Computed values

Hf3Co4Si4 in Immm, no spin
functional: r²SCAN
volume per atom: 14 A^3/atom

TiMn6Ge6 in Cmm2
functional: r²SCAN
volume per atom: 15 A^3/atom

LaBe2N2 in I4/mcm, no. 140
functional: r²SCAN
volume per atom: 12 A^3/atom

MgHfNi2P2 in Pmn21, no. 31
functional: r²SCAN
volume per atom: 14 A^3/atom

NdAu2In in Cmcm, no. 63, spin-unpolarized
functional: GGA-PBE
volume per atom: 24 A^3/atom
experimental value: NdAu2In (Fm-3m): volume = 21.71 Å³/atom (diffraction)

Li2MnRhP2 in P4/nmm, no. 129
functional: r²SCAN
volume per atom: 15 A^3/atom

K2MnPdF6 in P21/c
functional: HSE
volume per atom: 15 A^3/atom

KCuF4 in P4/mbm, no. 127
functional: r2SCAN+rVV10
volume per atom: 13 A^3/atom

Mn2TeO6 in P-31c, no. 163
functional: GGA-PBE
volume per atom: 11 A^3/atom

Y3Fe2S8 in R-3m, no. 166
functional: r²SCAN
volume per atom: 24 A^3/atom

Na3WO3N in Pmn21, no. 31
functional: r2SCAN+rVV10
volume per atom: 15 A^3/atom

Rb(HF)F·H2O in Pc
functional: r²SCAN
volume per atom: 12 A^3/atom

Fe3GaN in R-3m, no. 166
functional: r²SCAN
volume per atom: 11 A^3/atom

LiBiPd2O4 in P4/nmm, no. 129
functional: GGA-PBE
volume per atom: 13 A^3/atom
experimental value: volume = 13.00 Å³/atom (diffraction)

Na3Co5F16 in P-1, no. 2
functional: r2SCAN+U
volume per atom: 12 A^3/atom

Na2Se in Pnma, no. 62
functional: r²SCAN
volume per atom: 24 A^3/atom
experimental value: Na2Se (Fm-3m): volume = 26.31 Å³/atom (diffraction)

Ca4Fe6O13 in I-43m, no. 217
functional: r2SCAN+U
volume per atom: 16 A^3/atom

Sr2MgMoO6 in C2/m, no. 12
functional: GGA-PBE
volume per atom: 13 A^3/atom
experimental value: Sr2MgMoO6 (P-1): volume = 12.27 Å³/atom (diffraction)

AlAsO4 in Cmmm, no. 65
functional: GGA-PBE
volume per atom: 9 A^3/atom
experimental value: AlAsO4 (P3121): volume = 13.63 Å³/atom (293 K, diffraction)

CoMnO2 in Pna21, no. 33
functional: r2SCAN+U
volume per atom: 13 A^3/atom

TmBiO3 in R3c, no. 161
functional: r²SCAN
volume per atom: 15 A^3/atom

Mn2V4O13 in C2/m, no. 12
functional: r2SCAN+U
volume per atom: 12 A^3/atom

Cs2TiO3 in Cmcm, no. 63
functional: r²SCAN
volume per atom: 23 A^3/atom

MnNbCl6 in P2/m, no. 10
functional: r2SCAN+U+rVV10
volume per atom: 24 A^3/atom